Computed values

At the rev-vdW-DF2 level, hexagonal ordered GaTe₀.₂₅Se₀.₇₅ (space group P6₃mc) (uniaxial strain ∥ [11̄00]: +0.5%) shows a calculated E_gap of 0.3 eV.

At the MVS level, tetragonal WTiO₄ (space group I4₁md) (+2.4% equibiaxial strain in (001), other strain components zero) shows a calculated E_gap of 0.0 eV.

At the rev-vdW-DF2 level, RbLiSe (space group P4/nmm) (-2.4% uniaxial strain along [100]) shows a calculated E_gap of 2.2 eV.

At the mBEEF level, Ca2SnO4 (space group I4/mmm) shows a calculated E_gap of 3.6 eV. When Ca2SnO4 (Pbam) is measured, the band gap is 5.05 eV.

According to BLYP, orthorhombic SrSiOSe₂ (space group P2₁2₁2₁) has a calculated E_gap of 3.4 eV.

At the B1WC level, SrAsH (space group R3m) (+1.5% biaxial strain in the (0001) plane) shows a calculated E_gap of 1.5 eV.

According to r²SCAN, orthorhombic BaLuAgS₃ (space group Cmcm) (-1% biaxial strain parallel to (001)) has a calculated E_gap of 1.9 eV.

At the PBEsol level, orthorhombic TaWIr₃Co₃ (space group Amm2) (at p = 20 GPa) shows a calculated E_gap of 0.0 eV.

At the LDA (VWN) level, orthorhombic AuPd₃ (space group Cmmm) (at p = 4.5 GPa) shows a calculated E_gap of 0.0 eV.

According to r2SCAN0, H4MnAs3NS6 (space group R3) (+2.25% biaxial strain in the (0001) plane) has a calculated E_gap of 4.0 eV. In the lab, unstrained H4MnAs3NS6 (R3) shows a band gap of 2.08 eV (optical absorption edge).

According to HSEsol+SOC, tetragonal MgHfPtZn (space group P4₂/mmc) (+2.4% biaxial strain parallel to (001)) has a calculated E_gap of 0.0 eV.

At the HISS level, hexagonal Y₃Co₂In₃ (space group P6̄2m) shows a calculated E_gap of 0.0 eV.